rigid-ion Morse (force field) gives zincblende zinc monoxide (+1.2% uniaxial strain along [110]) an energy difference ΔE with respect to the unstrained lattice of 0.507 meV atom⁻¹ and a stress along the uniaxial loading direction (positive for tension) of 1.130 GPa. PET-MAD-S 1.6 (machine-learned potential) predicts that MgGeN2 [R3m] (+1.2% biaxial strain in the (0001) plane) has a cell volume per atom of 12.2 Å^3/atom. MACE-MPA-0 (machine-learned potential) predicts that TiVSi2 [P4/mmm, #123] has a formation energy of -0.23 eV atom⁻¹. WC gives CdPb3 [Pm-3m, #221] (remark: doubtful: it includes the strain energy of another functional's geometry) a mixing energy relative to Pb and Cd in the Fm-3m structure of 46.13 meV atom⁻¹. MACE-MPA-0 (machine-learned potential) gives LiI [Fm-3m] a cell volume per atom of 27.7 Å^3/atom. As measured, it has a volume of 27.00 Å³/atom (diffraction). HSE06@PBE predicts that Zn2STe [R3m, #160] (+1.5% biaxial strain in the (0001) plane) has a calculated Eg of 1.14 eV. Experiment gives unstrained ZnS0.5Te0.5 (alloy) a band gap of 2.36 eV. GGA-PBEsol predicts that Ba2CuO2Cl [R-3m, #166] (+0.5% uniaxial strain along [0001]) has an energy difference ΔE with respect to the unstrained lattice of 0.054 meV atom⁻¹ and a stress along the uniaxial loading direction (positive for tension) of 0.232 GPa. GW (G0W0 from PBEsol) gives wurtzite beryllium telluride a calculated lowest direct band-gap energy E_dir of 3.771 eV. Experimentally, BeTe (zinc blende, F-43m) has a smallest direct gap of 4.1 eV (300 K, optical reflection). GGA-PBE gives A15 V3Sb (remark: doubtful) a DOS within ~0.2 eV of EF of 0.562 states/eV per atom. r²SCAN+D3(BJ) predicts that rock-salt BaS [Fm-3m] (-1% biaxial strain in the (001) plane) has a cell volume per atom of 32.3 Å^3/atom. In the lab, unstrained BaS (Fm-3m) shows a volume of 32.58 Å³/atom (diffraction). LDA gives Mo3Ag [P4/mmm, #123] a formation energy of 0.38 eV atom⁻¹. GGA-PBEsol predicts that GaAl2P3 [I-4m2, #119] (+1.6% uniaxial strain along [001], other dimensions held) has a me* of 0.34 m_e. LDA predicts that AlB2-type scandium diboride (+2.25% shear strain between [11-20] and [1-100]) has a DOS within ~0.2 eV of EF of 0.305 states/eV per atom, an average electron speed at the Fermi level of 6.035 10⁵ m/s, an energy difference ΔE with respect to the unstrained lattice of 3.660 meV atom⁻¹ and a τ_shear of 5.461 GPa. GGA-PBEsol gives Y3PbC [Pm-3m] a density of 7.048 g/cm3, an average nearest-neighbour interatomic distance of 2.629 angstrom, a lattice parameter along the a axis of 4.856 angstrom and a mean bond length between the Y site and its 2 nearest neighbours of 2.428 angstrom. WC predicts that 3C-metallic silver has a DOS within ~0.4 eV of EF of 0.292 states/eV per atom. MACE-MPA-0 (machine-learned potential) gives Ta3Ru2W [P4/mmm, #123] an elastic stiffness c44 of 83.66 GPa, a ν (Hill average) of 0.354, a longitudinal sound velocity vl (polycrystalline) of 4.786 km s⁻¹, a polycrystalline shear wave velocity of 2.276 km s⁻¹ and a Debye temperature from elastic constants of 300.0 K. GGA-PBEsol gives theta-Al2Cu [I4/mcm, #140] (at 1.5 GPa) a cell volume per atom of 14.3 Å^3/atom. Experiment gives Al2Cu (I4/mcm) at ambient pressure a volume of 14.96 Å³/atom (diffraction). PET-OMAD-S (machine-learned potential) predicts that wurtzite aluminum monophosphide has an elastic stiffness c44 of 33.35 GPa, a ν (Hill average) of 0.290, a theoretical Vickers hardness (Hv, empirical model) of 6.077 GPa, a longitudinal sound velocity vl (polycrystalline) of 7.606 km s⁻¹, a polycrystalline shear wave velocity of 4.139 km s⁻¹ and a Debye temperature from elastic constants of 502.4 K. As measured, AlP (F-43m) has a Debye temperature of 687 K (300 K). As measured, AlP (zincblende, F-43m) has a Vickers hardness of 9.4 GPa. PET-OMAD-S (machine-learned potential) predicts that B2 AuZn [Pm-3m, #221] has a G_Hill of 20.46 GPa, an aggregate Young's modulus Y (VRH) of 58.32 GPa, an elastic stiffness c11 of 135.3 GPa, an elastic stiffness c12 of 127.6 GPa, an elastic stiffness c44 of 51.18 GPa and a ν (Hill average) of 0.425. Measurements on it find a C11 of 147.4 GPa (single crystal, experiment), a C12 of 126.3 GPa (single crystal, ultrasonic pulse echo) and a C44 of 54.52 GPa (single crystal, ultrasonic pulse echo). PET-OMat-S (machine-learned potential) predicts that half-Heusler VCoSn [F-43m] (remark: without LO-TO splitting) has a highest phonon wavenumber at q = 0 (without LO–TO splitting) of 251 cm-1. GGA-PBEsol predicts that BaS3 (barium trisulfide) [P-42_1m, #113] has a Debye temperature from elastic constants of 289.5 K. PET-OMAD-S (machine-learned potential) gives Ta7W [Im-3m, #229] a bulk modulus K of 187 GPa. PET-OMat-S+D3(BJ) (machine-learned potential) predicts that zinc-blende CdTe [F-43m] (-3% uniaxial strain along [111], other dimensions held) has an energy difference ΔE with respect to the unstrained lattice of 5.731 meV atom⁻¹ and a stress along the uniaxial loading direction (positive for tension) of -1.856 GPa. GGA-PBEsol gives CaPb3Se4 [Pm-3m, #221] a G_Hill of 29.54 GPa, an aggregate Young's modulus Y (VRH) of 74.90 GPa, a highest zone-center phonon frequency of the computed cell of 148.8 cm-1, a mixing energy relative to CaSe and PbSe in the Fm-3m structure of 6.192 meV atom⁻¹, a ν (Hill average) of 0.268 and a longitudinal sound velocity vl (polycrystalline) of 3.572 km s⁻¹.